r²SCAN run on RuHf3C2N2 (#166) finished: average volume per atom = 11 Å^3/atom
PET-MAD-S 1.6 (machine-learned potential) run on HfCo6Ge6 (P6/mmm), +0.8% biaxial strain in the (10-10) plane finished: average volume per atom = 13 Å^3/atom
HSE06+D3 run on CCl3F3Si (#12), P = 1.5 GPa finished: average volume per atom = 19 Å^3/atom [experiment: CCl3F3Si (C2/m) at ambient pressure: volume = 21.24 Å³/atom (diffraction)]
PBEsol run on RhCaP (#131) finished: average volume per atom = 22 Å^3/atom
LDA run on Ti6NiBi2 (P-62m) finished: average volume per atom = 17 Å^3/atom
r2SCAN+D4 run on C14H10Al2Cl4O4 (#2) finished: average volume per atom = 13 Å^3/atom [experiment: volume = 13.42 Å³/atom (100 K, diffraction)]
PBEsol run on Co4Zn (I4/m), spins parallel finished: average volume per atom = 11 Å^3/atom
r²SCAN run on Si2GeC3 (Cm), Cm order with 33% unlike pairs finished: average volume per atom = 11 Å^3/atom
TM run on SrInAs (P-6m2) finished: average volume per atom = 28 Å^3/atom
PBEsol run on VCrFe4 (F-43m) (remark: doubtful) finished: average volume per atom = 11 Å^3/atom
LDA run on Ta8Si (I4/mmm) finished: average volume per atom = 17 Å^3/atom
MACE-MPA-0 (machine-learned potential) run on beta-dialuminium titanium pentaoxide finished: average volume per atom = 10 Å^3/atom
r²SCAN run on Sr2HfSnS6 (P4mm) finished: average volume per atom = 27 Å^3/atom
PBEsol run on Ni6PdFe (#187) finished: average volume per atom = 11 Å^3/atom
r2SCAN+D3(BJ) run on TiCu5 (F-43m), +1.5% uniaxial strain along [110] finished: average volume per atom = 12 Å^3/atom
PBEsol run on Zr3VSb2As2 (P-6m2) finished: average volume per atom = 21 Å^3/atom